According to vdW-DF-cx, Ga replacing Ge in WGeSi (I4mm) (sublattice concentration 1/9) (remark: doubtful: it includes the strain energy of another functional's geometry) has an energy of substitution of -0.20 eV.
According to r2SCAN+D3(BJ)-ATM, a sheet of MgSn3O4 (Cm) (2 layers) (remark: doubtful) has a work function Φ of 2.85 eV.
At the HSE06@PBE level, a (010) slab of BiCdS$_{2}$Br (C2/m) (6.0 Å slab) shows an electron affinity χ of 4.42 eV.
At the vdW-DF level, LaYO3 (P2/m) (remark: doubtful: it includes the strain energy of another functional's geometry) shows an E$_{form}$ of -3.79 eV/atom.
At the DFT (PBEsol) level, VTiHf$_{2}$O$_{8}$ (P1) (remark: doubtful: it relaxed to a cell whose proportions differ from the given one's by over 8%) shows a highest spin magnetic moment among all atomic sites of 0.716 Bohr magnetons.
At the DFT-LDA level, the (010) surface of AuCdSn8 (C222) (17.7 Å film) shows a work function Φ of 4.18 eV.
In experiments on Nb (Im-3m), the mean surface energy is 2.21 J/m² (at melting point, in vacuum, zero creep). According to DFT (PBE), a (110) slab of body-centered cubic niobium metal (18.5 Å slab) (remark: doubtful: it includes the strain energy of another functional's geometry) has a surface energy per unit area of 2.06 J/m².
At the DFT (PBEsol) level, a neutral Al vacancy in AlIn$_{5}$Pt$_{3}$ (P3m1) (cell size N$_{atoms}$ = 36) shows an average outward displacement of the defect's nearest neighbors of 0.209 Å and a maximum atomic displacement in the host lattice of 0.305 Å.
According to DFT (PBE), a neutral Ru vacancy (site 1 of 2) in Ru$_{4}$Ge$_{3}$C (R3) (32-atom supercell, referenced to the pure elements) has a ΔE$_{f}$ of 0.83 eV.
At the DFT-LDA level, Zn replacing Ga in chalcopyrite copper gallium selenide (sublattice concentration 1/8) shows a unit-cell parameter a of 5.500 Å, a unit-cell edge length c of 11.04 Å, an average nearest-neighbor distance at the 4-coordinate dopant site of 2.400 Å and a change in average atomic volume of -0.467 %.
According to rev-vdW-DF2, a sheet of MgCl2 (Pmma) (2 layers) has a cleaving energy of 0.21 J/m².
At the optB86b-vdW level, Ge$_{3}$Si$_{2}$C (Cm) shows an average DOS within approximately ±0.4 eV of the Fermi level of 0.100 states/eV per atom.
Measurements on HgTe (F-43m) find a band gap of 0 eV (a semimetal, at an unstated temperature). At the RPBE+D3(BJ) level, mercuric telluride (HgTe) (F-43m) shows a calculated bandgap of 0.00 eV.
At the DFT-LDA level, a neutral Sn vacancy (site 2 of 2) in SnSSe (R3m) (24-atom supercell, referenced to the pure elements) shows a ΔE$_{f}$ of 5.04 eV.
At the DFT (PBEsol) level, VWTiHfO$_{8}$ (Pm) shows a calculated bandgap of 0.00 eV.
At the DFT (PBE) level, Ge replacing Bi (site 2 of 3) in Bi$_{7}$Sb (R3m) (doped with 3.57% germanium) shows a unit-cell parameter a of 9.024 Å, a unit-cell edge length c of 12.28 Å, an average nearest-neighbor distance at the 3-coordinate dopant site of 2.881 Å and a change in average atomic volume of -0.853 %.
According to DFT (PBEsol), Cd substituting for Sc in ScGaZnO4 (R3m) (1 in 4) has a unit-cell parameter a of 3.291 Å, a unit-cell edge length c of 25.64 Å, an average nearest-neighbor distance at the 6-coordinate dopant site of 2.276 Å and a change in average atomic volume of 1.572 %.
At the SevenNet-0 (machine-learned potential) level, a (110) slab of PdRh (P4/mmm) (5.8 Å slab) shows a surface energy per unit area of 1.48 J/m².
According to DFT-LDA, B20 cobalt monogermanide (P2$_{1}$3) has an E$_{form}$ of -0.34 eV/atom.
In experiments on undoped SiC (2H, P63mc), the band gap is 3.3 eV. At the HSE06 hybrid DFT level, neutral antisite Si on the C sublattice in wurtzite carborundum (biaxially strained by +1.5% in the (0001) plane, cell of 36 atoms) shows a calculated largest gap near E$_{F}$ of 2.667 eV and a calculated occupied-unoccupied gap of 2.667 eV.
In experiments on Ta2O5 (Pmmm), the volume is 12.73 Å³/atom (diffraction). At the MACE-MPA-0 (machine-learned potential) level, Ta2O5 (Pmmn) (remark: doubtful) shows a volume per atom of 14.2 A^3/atom.
At the DFT-LDA level, TiMo (Cmmm) shows an average DOS within approximately ±0.2 eV of the Fermi level of 1.222 states/eV per atom and a mean Fermi velocity ⟨v$_{F}$⟩ of 4.404 10⁵ m/s.
At the r2SCAN meta-GGA level, a substitutional Sn impurity in rhombohedral elemental antimony (doped at 1 in 32, biaxially strained by +1.5% in the (0001) plane) (remark: doubtful: it includes the strain energy of another functional's geometry) shows an energy of substitution of 0.07 eV.
At the DFT (PBE) level, a neutral Ga vacancy (next to 4 As) in In2GaPAs2 (P1) (24-atom cell) shows a calculated occupied-unoccupied gap of 0.000 eV.